First-principles data

* orthorhombic Ti₂TaMoS₈ (#44): HSE06+D3(BJ) electronic density of states near the Fermi level (within about 0.4 eV) 0.168 states/eV per atom
* Cr3Mn3O8 (C2/m), W substituting for Cr (site 1 of 2), 1 in 6: N12 (remark: not the ground state; doubtful: the moment doesn't fit the electron count, so bands are partly filled on this k-mesh) cell spin magnetic moment 40.17 μ_B, maximum spin magnetic moment on a single atom 4.251 μ_B
* orthorhombic calcium orthostannate (#55), vanadium dopant on a Ca site, 1 in 8: DFT-HSE06 substitution energy E_sub 1.81 eV
* BaGa4O7 (C2/c), S substituting for O (site 3 of 4), 1 in 14: DFT (LDA) (remark: doubtful: it includes the strain energy of another functional's geometry) substitution energy E_sub 2.52 eV
* tetragonal strontium orthostannate (#138): DD-RSH-CAM computed largest Eg near the Fermi energy 6.198 eV, computed occupied-unoccupied gap 6.198 eV [measured: Sr2SnO4 (Cmce): optical gap 4.6 eV (roughly, at an unstated temperature, by optical absorption)]
* rhombohedral CuFeSb (#160), (11-20) surface plane, 4.1 Å film: SOGGA electronic density of states near the Fermi level (within about 0.2 eV) 0.818 states/eV per atom, DOS spin polarization near EF -26.90 %, maximum spin magnetic moment on a single atom 3.045 μ_B
* trigonal Cd₃S₂Te (#156), neutral missing S atom (site 1 of 2), 24-atom cell: HISS computed largest Eg near the Fermi energy 1.122 eV, computed occupied-unoccupied gap 1.122 eV
* tetragonal MgLa₂Sn₉ (#123), neutral missing Sn atom (site 2 of 4), 24-atom cell, from the pure elements: BEEF-vdW (remark: doubtful: it includes the strain energy of another functional's geometry) formation energy 0.92 eV
* LiH2N (C2/c), sheet, 1 layer: HSE06+D3 (remark: doubtful: two programs disagree under rVV10) computed band gap 4.13 eV
* TiV5Mo2 (I4/mmm): DFT-HSE06 computed band gap 0.00 eV
* tetragonal V₆Ga₂C (#139), (1 0 1) surface plane, 8.8 Å film: DFT-HSE06 computed band gap 0.00 eV
* GaNbO4 (C2/m), Zn substituting for Ga, 25% Zn: r2SCAN+rVV10 cell spin magnetic moment 1 μ_B, maximum spin magnetic moment on a single atom 0.252 μ_B